{"compound": "L10 NiCu", "space_group": "P4/mmm", "system": "(110) surface, 3.5 Å film", "method": "LDA", "remark": "doubtful: it includes the strain energy of another functional's geometry", "surface energy [J/m2]": 2.43}
{"compound": "tetragonal ordered InP₀.₅Sb₀.₅", "space_group": "P4̄m2", "method": "PET-MAD-S 1.6 (machine-learned potential)", "volume [Å³/atom]": 30.1}
{"compound": "SiC", "space_group": "P-6m2", "system": "sheet, 1 layer", "method": "r²SCAN", "ionization energy [eV]": 5.17, "measured": "SiC (phase not stated): ionisation energy = 6.46 eV (p-type; sum of electron affinity and band gap)"}
{"compound": "monoclinic Ge₂SiN₄", "space_group": "Cc", "system": "V_{Ge}⁰ defect (site 1 of 2), relative to the pure elements, supercell of 28 atoms", "method": "PW91", "remark": "doubtful: it includes the strain energy of another functional's geometry", "formation energy [eV]": 7.05}
{"compound": "2H-tungsten disulfide", "system": "2D sheet, 1-layer", "method": "LDA", "calculated band gap [eV]": 2.00, "measured": "WS2 (bilayer, P63/mmc): optical gap = 1.73 eV (few layers, 2 layers, 300 K, photoluminescence)"}
{"compound": "monoclinic Al₅InP₄As₂", "space_group": "Cm", "method": "LAK", "remark": "doubtful: it includes the strain energy of another functional's geometry", "formation energy [eV/atom]": -0.62}
{"compound": "monoclinic Sn₂PbSiGe₄", "space_group": "Pm", "method": "AM05", "remark": "doubtful: it includes the strain energy of another functional's geometry", "formation energy [eV/atom]": 0.16}
{"compound": "antimony selenide", "system": "2D sheet", "method": "GGA-PBE", "electron affinity [eV]": 4.82}
{"compound": "tetragonal MgAl₂S₂Se₂", "space_group": "I4₁md", "system": "Seᵢ⁰ defect, relative to the pure elements, supercell of 28 atoms", "method": "GGA-PBEsol", "formation energy [eV]": 1.87}
{"compound": "cubic Ni₂AgSn", "space_group": "Fm3̄m", "system": "Cu_{Ni} defect, sublattice concentration 1/16", "method": "optB88-vdW", "remark": "doubtful: it includes the strain energy of another functional's geometry", "substitution energy [eV]": 0.18}
{"compound": "monoclinic selenium disulfide", "space_group": "C2", "method": "LDA", "calculated band gap [eV]": 1.27}
{"compound": "tetragonal LaCuGa₃", "space_group": "I4mm", "method": "GGA-PBEsol", "density of states within about 0.4 eV of the Fermi level [states/eV per atom]": 0.315}